DFT results

Compound	Symmetry	Case	Functional	Remark	Calculated energy band gap [eV]	expt.
ZrS₂ (zirconium disulphide)	Fm3̄m	-	HSE	-	0.60	ZrS2 (P-3m1): band gap 1.82 eV
orthorhombic Ag₃Sn	-	-1.5% biaxial strain in the (001) plane	PBE+D3	-	0.00	unstrained Ag3Sn (Pmmn): band gap 0 eV (a metal, no gap)
ordered Ga₀.₅In₀.₅N	R3̄m	-	TPSS	-	0.54	Ga0.5In0.5N (alloy, wurtzite, P63mc): band gap 1.75 eV (film, 295 K, optical absorption)
AlBN₂	P3m1	-	HSE	-	4.89	-
Bi₄Ti₃O₁₂ (BIT)	I4/mmm	started as Fmmm	GGA-PBE	-	1.44	Bi4Ti3O12 (phase not stated): band gap 3.1 eV
MoCo₂	Fd3̄m	-1.2% biaxial strain in the (001) plane	rev-vdW-DF2	-	0.00	-
LaCuSTe	P2₁/c	-0.75% biaxial strain in the (010) plane	GGA-PBEsol	-	0.32	-
ordered Sn₀.₆₂₅Si₀.₃₇₅	P4̄3m	-	HSE	-	0.26	-
LuIn3	Pm-3m	-3.6% biaxial strain in the (001) plane	GGA-PBEsol	-	0.00	unstrained LuIn3 (Pm-3m): band gap 0 eV (a metal, no gap)
WSSe	-	two-dimensional (2D) nanosheet, +1.5% uniaxial strain along a shortest lattice vector	HSE	-	2.24	-
C₂Si	P3m1	-3.6% biaxial strain in the (0001) plane, other dimensions held	GGA-PBE	-	0.86	-
SnGe₄Si	Imm2	+2% biaxial strain in the (001) plane, other dimensions held	r²SCAN	doubtful: so small a gap may close between the k-points	0.05	-
SnCdSSe	Pm	-	rev-vdW-DF2	-	0.00	-
Li2SnWS6	R3	-	GGA-PBE	-	0.60	-
Ge2HfSiN4O2	P1	-1% uniaxial strain along [010]	GGA-PBEsol	-	2.82	-
Ni₂NF	P4̄m2	-	revTPSS	-	0.00	-
ZB gallium monoarsenide	-	+2% biaxial strain in the (110) plane	HSE06@PBE	-	0.83	unstrained GaAs (sphalerite, F-43m): band gap 1.43 eV (at Γ)
Na₃TaNb₂O₉	P3̄m1	+2% biaxial strain in the (0001) plane	HSE06@PBE	-	3.54	-
InH2F	P4/mmm	-0.5% biaxial strain in the (001) plane	rSCAN	-	0.00	-
ordered In₀.₂₅Ga₀.₅Al₀.₂₅Sb	Pmm2	-1.5% uniaxial strain along [100], other dimensions held	GGA-PBEsol	-	0.18	-
ZrPtS₄	P2/m	-1.5% uniaxial strain along [010]	PBE+D3(BJ)	-	0.59	-
Tl₂ZnZrS₄	C2/m	+3% biaxial strain in the (001) plane	HSE06@PBE	-	1.60	-
vacancy-ordered double perovskite Rb2TeCl6	Fm-3m	-	GW (G0W0 from PBE)	-	4.37	optical gap 2.38 eV (300 K, diffuse reflectance)
ordered Sb₂P₁.₅As₁.₅Al	P3m1	at 4 GPa	r²SCAN0	-	0.00	-